Computed values

Li3MgSi4 (P41); r2SCAN meta-GGA; V/N: 16.0 Å3/atom
monoclinic TiTaO3N (P2_1, monoclinic); r2SCANh; V/N: 10.1 Å3/atom
GeSi (R-3m); HSE06 hybrid DFT; V/N: 21.4 Å3/atom
triclinic Tl2PdAs4Se6S2 (P-1, triclinic); r2SCAN+rVV10; V/N: 26.3 Å3/atom
monoclinic Cu(BF4)F (C2/m, monoclinic); r2SCAN+U+rVV10; V/N: 12.5 Å3/atom
triclinic Li2Cd3SiTe6 (P1, triclinic); r2SCAN meta-GGA; V/N: 30.8 Å3/atom
KBOF3 (P-1); r2SCAN+rVV10; V/N: 14.1 Å3/atom
pyrochlore Lu2Mn2O7; r2SCAN+U; V/N: 10.7 Å3/atom
trigonal TiSi15C16 (P3m1, trigonal); HSE06 hybrid DFT; V/N: 10.4 Å3/atom
orthorhombic scandium aluminum germanide ScAlGe (Cmcm, orthorhombic); r2SCAN meta-GGA; V/N: 17.9 Å3/atom
dolerophanite (Cu2O(SO4)); r2SCAN meta-GGA; V/N: 11.9 Å3/atom [experiment: volume = 11.94 Å³/atom (diffraction)]
AlZr6N8 (Fm-3m); r2SCAN meta-GGA; V/N: 12.2 Å3/atom
orthorhombic Y3GeSe2 (Immm, orthorhombic); r2SCAN+rVV10; V/N: 24.4 Å3/atom
tetragonal TlSe; r2SCAN+rVV10; V/N: 28.3 Å3/atom [experiment: volume = 28.02 Å³/atom (diffraction)]
Sc10Ti4N15 (C2/m); r2SCAN meta-GGA; V/N: 11.1 Å3/atom
rhombohedral lead chromium osmium oxide Pb2CrOsO6 (R-3, rhombohedral); r2SCAN+U; V/N: 12.2 Å3/atom
HfOS (P213); HSE06 hybrid DFT; V/N: 15.2 Å3/atom
cubic indium gallium tantalum nitride InGa2Ta3N8 (P4_332, cubic), spin polarisation off; r2SCANh; V/N: 11.8 Å3/atom
tetragonal Mo2Tc intermetallic (P4_2/mmc, tetragonal); r2SCAN+rVV10; V/N: 15.2 Å3/atom
YScSe2 (R-3m); DFT (PBEsol); V/N: 21.3 Å3/atom
orthorhombic sodium calcium thulium sulfide NaCaTmS3 (Imm2, orthorhombic); r2SCAN+rVV10; V/N: 21.7 Å3/atom
Cu5ZnGe6O18 (P2/m); r2SCAN meta-GGA; V/N: 12.2 Å3/atom
Li2Ti3Pd2AuIn3 (I4mm); HSEsol; V/N: 16.8 Å3/atom
orthorhombic thallium gallium aluminum sulfide TlGaAl2S5 (Pna2_1, orthorhombic); r2SCAN meta-GGA; V/N: 23.8 Å3/atom
tetragonal copper technetium oxide CuTcO4 (I-4, tetragonal); r2SCAN+U; V/N: 20.3 Å3/atom
rhombohedral thallium bismuth telluride TlBiTe2 (R3m, rhombohedral); HSE06+D3; V/N: 33.4 Å3/atom
hexagonal GaGeAsSe (P6_3mc, hexagonal); r2SCAN+rVV10; V/N: 24.5 Å3/atom
monoclinic Y2Ge2O7 (C2/m, monoclinic); HSE06 hybrid DFT; V/N: 14.1 Å3/atom [experiment: Y2Ge2O7 (P41212): volume = 13.02 Å³/atom (diffraction)]
tetragonal titanium niobium sulfide TiNbS (P4/nmm, tetragonal); rev-vdW-DF2; V/N: 16.4 Å3/atom
trigonal Ba2NiTeO6 (P-3m1, trigonal); r2SCAN+U; V/N: 13.8 Å3/atom [experiment: Ba2NiTeO6 (R-3m): volume = 13.87 Å³/atom (diffraction)]
trigonal MgSi7C7 (P3m1, trigonal); r2SCAN meta-GGA; V/N: 10.7 Å3/atom
rhombohedral thallium lanthanum sulfide TlLaS2 (R-3m, rhombohedral); r2SCANh; V/N: 29.4 Å3/atom